ordered NbSe0.75S0.25 in #187 by PET-OMat-S (machine-learned potential) (remark: without LO-TO splitting) → highest zone-center phonon frequency 327 cm-1
Ti2Zn in P63/mmc by HSE06 (remark: doubtful: a missing or small moment may come from starting with too little spin, or none) → lowest optical phonon at the zone centre (negative if imaginary) -359.1 cm⁻¹
LaPtGe2Sn in #107 by rev-vdW-DF2 (remark: without LO-TO splitting) → highest zone-center phonon frequency 218 cm-1
H5NCl2 in #44 by GLLB-SC → computed smallest direct gap 9.778 eV
Na2Te in P4/nmm by PBEsol → volume 29.4 Å³/atom; vs measured: Na2Te (Fm-3m): volume = 32.60 Å³/atom (diffraction)
Lu3GaSiGe3O14 in #12 by HSE06 → computed band gap 3.91 eV
K2FCl in #166 by SevenNet-0 (machine-learned potential) → bulk modulus 20 GPa
CaLaIrRuSn2 in Pmm2 by r²SCAN-L → density of states within about 0.4 eV of the Fermi level 0.583 states/eV per atom